Calculations on rock-salt hafnium nitride with PBE+rVV10L yield a density of states within about 0.2 eV of the Fermi level of 0.309 states/eV per atom and a mean Fermi velocity of 10.71 10⁵ m/s. Calculations on ZrHf7Si8 [Pmmm] with LDA yield a density of states within about 0.4 eV of the Fermi level of 0.520 states/eV per atom. Calculations on Al<sub>2</sub>Ga<sub>3</sub>InP<sub>6</sub> [R3, rhombohedral] with PBEsol yield a formation energy of -0.41 eV per atom. With PBE, we obtain for NaInW2O8 [I-4] a volume of 12.5 Å³ per atom. As measured, NaInW2O8 (P2/c) has a volume of 12.27 Å³/atom (diffraction). Calculations on BaMnSb<sub>2</sub> [I4/mmm, tetragonal] (-2.4% (001) biaxial strain) with MACE-MPA-0 (machine-learned potential) (remark: not the ground state) yield a volume of 29.9 Å³ per atom. In the lab, unstrained BaMnSb2 (I4/mmm) shows a volume of 31.22 Å³/atom (diffraction). Calculations on CaCoO<sub>6</sub>Si<sub>2</sub> [C2/c, monoclinic] (+1% axial strain in the [010] direction) with PBEsol+U yield a net magnetic moment of 0.30 μB per atom. Calculations on AgGaOTe [R3m] (at 2 GPa) with rSCAN yield a density of states within about 0.2 eV of the Fermi level of 0.312 states/eV per atom. With HSE06, we obtain for In<sub>3</sub>O<sub>6</sub>Sc [R3, rhombohedral] a calculated band gap of 3.46 eV. Calculations on NbO<sub>8</sub>TaY<sub>2</sub> [C2, monoclinic] (+1.2% (010) biaxial strain) with PBEsol yield a lattice constant a of 7.043 Å, a lattice constant b of 10.80 Å, a lattice constant c of 5.107 Å, a density of 6.544 g/cm³, a mean distance to the nearest neighbour of 1.967 Å and a shortest distance from Y to its first shell of neighbours of 2.310 Å. With GW (G0W0@PBE), we obtain for AlGa<sub>2</sub>InP<sub>4</sub> [Cm, monoclinic] a calculated smallest direct gap of 1.950 eV. With PET-OMAD-S (machine-learned potential), we obtain for AlN<sub>3</sub>ScY [Imm2, orthorhombic] a volume of 11.4 Å³ per atom. Calculations on Al<sub>2</sub>Ba<sub>3</sub>Sn<sub>2</sub> [Immm, orthorhombic] (+0.8% (001) biaxial strain) with AM05 yield a calculated band gap of 0.00 eV. Calculations on GeO<sub>3</sub>Sn [C2/m, monoclinic] (+1.5% (001) biaxial strain, out-of-plane dimension fixed) with rev-vdW-DF2 yield a hole mass (harmonic mean over directions) of 0.517 m_e, an energy relative to the unstrained cell of 3.299 meV/atom and a mean in-plane stress, positive in tension of 2.871 GPa. With revPBE, we obtain for Al<sub>3</sub>As<sub>2</sub>P [Imm2, orthorhombic] a hole mass (harmonic mean over directions) of 0.268 m_e, a shear modulus (Hill average) of 41.74 GPa and a Young's modulus (Hill average) of 104.3 GPa. With PBE, we obtain for Ba<sub>2</sub>NbO<sub>6</sub>Ru [Fm-3m, cubic] a density of states within about 0.2 eV of the Fermi level of 0.344 states/eV per atom, a spin polarisation near the Fermi level of -84.86 % and a largest spin moment on one atom of 0.761 μB. With SevenNet-0 (machine-learned potential), we obtain for KAsO2 [R-3m] a volume of 14.4 Å³ per atom. Experiment gives KAsO2 (Pbcm) a volume of 18.03 Å³/atom (diffraction).